HSE06@PBE predicts that a two-dimensional crystal of As₂Te₃ (in-plane εxx = εyy = +4.8%) has a calculated Eg (direct) of 0.881 eV.

DFT (PBEsol) gives Sn₆SSe₃Te₂ (space group Pm) (in the unit cell of Pb₆SSe₃Te₂) (remark: doubtful: the gap is so narrow that the bands may be crossed or inverted) a calculated Eg (direct) of 0.133 eV.

In experiments on unstrained InP (F-43m), the volume is 25.27 Å³/atom (diffraction). Vashishta (force field) gives zinc-blende InP (space group F-43m) (+1.5% biaxial strain in the (001) plane) a volume of 25.6 Å3/atom.

SCAN gives LiPt₂Sn (space group P6₃/mmc) (remark: doubtful) a density of electronic states g(E) within roughly 0.2 eV on either side of the Fermi level of 0.377 states/eV per atom.

DFT (PBE) predicts that Se (space group Pmma) (remark: doubtful) has a ⟨vF⟩ of 9.122 10⁵ m/s.

rev-vdW-DF2 predicts that NbWTe₄ (space group P6̄m2) (-2% isotropic strain within the (0001) plane) has a density of electronic states g(E) within roughly 0.2 eV on either side of the Fermi level of 0.656 states/eV per atom, a strain energy of 9.794 meV per atom and an average of the two in-plane principal stresses (tension taken as positive) of -2.823 GPa.

Measurements on CsCdSb (P4/nmm) find a = 4.888 Å (single crystal, 100 K, single-crystal X-ray diffraction). DFT (PBEsol) gives CsCdSb (space group P4/nmm) a density of 5.746 g/cc, a mean nearest-neighbour (NN) spacing of 3.217 Å, a unit cell dimension a of 4.896 Å, a cell parameter along the c axis of 8.852 Å and a mean bond length between the Cs site and its 9 nearest neighbours of 3.856 Å.

Experiment gives WP2 (phase not stated) a density of 9.17 g/cm³ (X-ray). r²SCAN+D3(BJ) predicts that WP₂ (space group I4/mmm) has a density of 10.13 g/cc, a mean nearest-neighbour (NN) spacing of 2.585 Å, a unit cell dimension a of 3.217 Å, a cell parameter along the c axis of 7.788 Å and a mean bond length between the P site and its 4 nearest neighbours of 2.602 Å.

DFT (PBEsol) predicts that a two-dimensional crystal of W₂S₃Se (remark: doubtful) has an electron affinity (EA) of 3.51 eV.

DFT (PBEsol) gives RuRhAl₂ (space group P4/mmm) (at a pressure of 12 GPa) a volume of 12.5 Å3/atom.

PET-MAD-S 1.6 (machine-learned potential) gives YScN₂ (space group P4/mmm) (under uniaxial strain of -0.8% in the [110] direction) a volume of 13.1 Å3/atom.

DFT (PBEsol) predicts that Li₂MgPb (space group Fm3̄m) has a density of electronic states g(E) within roughly 0.2 eV on either side of the Fermi level of 0.246 states/eV per atom, a ⟨vF⟩ of 8.536 10⁵ m/s, a polycrystalline shear modulus in the Voigt-Reuss-Hill approximation of 20.23 GPa, a modulus of elasticity (Hill average) of 50.28 GPa, a C11 of 41.26 GPa and a C12 of 28.27 GPa.

DFT (PBEsol) gives Ce₂CuS₄ (space group I4/mmm) a density of electronic states g(E) within roughly 0.2 eV on either side of the Fermi level of 1.840 states/eV per atom, a DOS spin polarization near EF of 94.41 % and a largest single-site spin moment (m_max) of 0.769 μB.

DFT (PBE) gives TaWCo₆ (space group P4/mmm) (under uniaxial strain of -3.6% in the [110] direction) a mean ε_trans of 0.940 %.

DFT-LDA gives ZrTaSi₂ (space group Pmmm) a volume of 16.2 Å3/atom.

Stillinger-Weber (force field) predicts that a two-dimensional crystal of MoSTe (remark: without LO-TO splitting) has a maximum zone-center phonon frequency (no LO-TO splitting) of 485 cm-1.

As measured, CdVO3 (Pnma) has a net moment of 0.2 μB/atom (roughly, at 2 K, by SQUID magnetometry, on a polycrystal). DFT-LDA predicts that CdVO3 (space group Cmcm) (started as Cmc21) has a net spin moment of 0.18 Bohr magnetons per atom.

DFT (PBE) predicts that In₂AlAsSb₂ (space group Imm2) (-4.5% biaxial strain in (001), no Poisson relaxation) has a strain energy of 45.05 meV per atom and an average of the two in-plane principal stresses (tension taken as positive) of -5.564 GPa.

PET-MAD-S 1.6 (machine-learned potential) gives Li₃SnC₂ (space group Imm2) a lowest zone-center optical phonon frequency (negative if imaginary) of -155.9 cm-1.

EAM (force field) gives CoAl₄ (space group I4/m) (under uniaxial strain of -0.8% in the [001] direction) a volume of 15.4 Å3/atom.

DFT (PBE) predicts that AgFeC₂O₆ (space group R3̄) (under uniaxial strain of -1% in the [0001] direction) (remark: not the ground state) has a mean ε_trans of 0.206 %.

rSCAN predicts that Zn4Se2STe (space group Pm) (+1.5% biaxial strain in the (010) plane) has a calculated Eg (direct) of 1.111 eV.

DFT (PBE) gives KAu3O2 (space group P-3m1) (on the lattice of RbAu3O2) (remark: without LO-TO splitting) a maximum zone-center phonon frequency (no LO-TO splitting) of 526 cm-1.

DFT (PBE) predicts that TiCo₂Bi (space group Fm3̄m) has a lowest zone-center optical phonon frequency (negative if imaginary) of 80.48 cm-1.